ordered Ge0.75Si0.25 (P-6m2, hexagonal) (+2% uniaxial deformation along [0001], cell otherwise fixed) was studied in PBEsol, where its lowest optical phonon at the zone centre (negative if imaginary) equals 50.97 cm⁻¹.

Within PBE, Cu3BrI2 (Cc) is found to have a formation energy of -0.27 eV/atom.

Within PBE, PbSn3S4 (R-3m, rhombohedral) (remark: without LO-TO splitting) is found to have a highest zone-center phonon of 223 cm-1.

CdI2-type HfSe2 (-4.5% isotropic strain within the (0001) plane) was studied in PBE+D3(BJ), where its lowest optical phonon at the zone centre (negative if imaginary) equals 117.1 cm⁻¹.

Within PBEsol, Pt2BeSi (Fm-3m) is found to have a density of states within about 0.2 eV of the Fermi level of 0.446 states/eV per atom and a mean Fermi velocity of 7.371 10⁵ m/s.

Within PBEsol, Ba8Bi4OH2 (I4/mmm, tetragonal) is found to have a computed smallest direct gap of 0.467 eV.

BiSbS3 (Cm, monoclinic) was studied in PBE+D3(BJ), where its computed smallest direct gap equals 0.686 eV.

Within SCAN, Bi3AlO6 (Cm, monoclinic) is found to have a computed smallest direct gap of 1.966 eV.

CuTe (F-43m, cubic) was studied in PBE, where its volume equals 25.6 Å³/atom. In experiments on CuTe (Pmmn), the volume is 22.45 Å³/atom (diffraction).

Fe2Ge (P6_3/mmc, hexagonal) was studied in MACE-MPA-0 (machine-learned potential), where its formation energy equals -0.04 eV/atom.

Within EAM (force field), Fe6CoPt (P4/mmm, tetragonal) (+3% isotropic strain within the (001) plane) is found to have a volume of 11.7 Å³/atom.

Within PBE+SOC, ordered TiSi0.5Ge0.5 (Pmmm, orthorhombic) is found to have a density of states within about 0.2 eV of the Fermi level of 0.608 states/eV per atom.

Within HSE06, a two-dimensional (2D) nanosheet of BiSb3S6 is found to have an ionization potential of 6.08 eV.

Within PET-OMat-S (machine-learned potential), rock-salt ScS (+4.5% isotropic strain within the (111) plane) (remark: without LO-TO splitting) is found to have a highest zone-center phonon of 282 cm-1.

Within PBEsol, In5AlN6 (Cm, monoclinic) (at p = 7.5 GPa) is found to have a lattice constant a of 12.55 Å, a lattice constant b of 3.399 Å, a lattice constant c of 8.091 Å, a density of 6.820 g/cm³, a mean distance to the nearest neighbour of 2.033 Å and a shortest distance from N to its first shell of neighbours of 1.870 Å.

SbBP2 (P-3m1, trigonal) was studied in r2SCAN+rVV10 (remark: without LO-TO splitting), where its highest zone-center phonon equals 801 cm-1.

Within HSE06@PBE, a two-dimensional (2D) nanosheet of ZrSn2S6 (under an in-plane biaxial strain of +1%) is found to have an ionization potential of 7.31 eV.

YTiGe (P4/nmm, tetragonal) was studied in PBEsol, where its lattice constant a equals 4.011 Å, its lattice constant c equals 7.585 Å, its density equals 5.700 g/cm³ and its mean distance to the nearest neighbour equals 2.795 Å. Measurements on YTiGe (P4/nmm) find a = 4.034, c = 7.6 Å (powder X-ray diffraction).

Within PET-OMat-S (machine-learned potential), Al2PN (R3m, rhombohedral) (remark: without LO-TO splitting) is found to have a highest zone-center phonon of 631 cm-1.

ordered In0.75Ga0.25P (P-43m, cubic) was studied in HSE06@PBE, where its computed band gap equals 1.29 eV. Experimentally, In0.75Ga0.25P (P63mc) has a band gap of 1.6 eV (nanostructure, 10 K, photoluminescence assigned to band-to-band emission).

Within PET-OMat-S (machine-learned potential), Cu3Au-type Pd3Sn is found to have a bulk modulus of 146 GPa.

Within MACE-MPA-0 (machine-learned potential), ordered Cs0.5Li0.5I (P-3m1, trigonal) is found to have a volume of 41.5 Å³/atom.

KCo2Se2 (I4/mmm, tetragonal) (at p = 1.5 GPa) was studied in PBEsol, where its magnetic moment equals 0.40 μB/atom.

ordered In0.5Ga0.5Sb (P3m1, trigonal) was studied in PBEsol, where its volume equals 31.5 Å³/atom.

ZrSiO4 (P6_3mc, hexagonal) was studied in rigid-ion Morse (force field), where its volume equals 24.4 Å³/atom. Experimentally, ZrSiO4 (I41/amd) has a volume of 10.94 Å³/atom (diffraction).

Hf3Ta3Al2C4 (P3m1) was studied in r²SCAN, where its formation energy equals -0.80 eV/atom.

Within PW91, Ge5C7 (P3m1, trigonal) is found to have a density of states within about 0.4 eV of the Fermi level of 0.144 states/eV per atom.

Within LDA, Sn3S5Se (P3m1, trigonal) ((0001)-plane biaxial strain: -2.25%, cell clamped out of plane) is found to have an energy relative to the unstrained cell of 12.66 meV/atom and a mean in-plane stress, positive in tension of -4.330 GPa.

Within PBE+D3, anti-K2NiF4-type Ca4As2O is found to have an electron effective mass of 0.26 m_e.

Within PBEsol+D3(BJ), a sheet of BiSbTe3 (+1% biaxial strain in its plane) is found to have an energy relative to the unstrained cell of 1.398 meV/atom and a mean in-plane stress, positive in tension of 0.751 N/m.

Within PET-MAD-S 1.6 (machine-learned potential), Pb2V2O7 (Fd-3m, cubic) is found to have a shear modulus (Hill average) of 58.57 GPa, a Young's modulus (Hill average) of 155.1 GPa, an elastic constant C11 of 241.2 GPa, an elastic constant C12 of 99.35 GPa, an elastic constant C44 of 51.53 GPa and a Poisson's ratio (Hill average) of 0.324.

Within r²SCAN, a two-dimensional (2D) nanosheet of Bi3InSe3Te3 is found to have a computed band gap of 0.95 eV.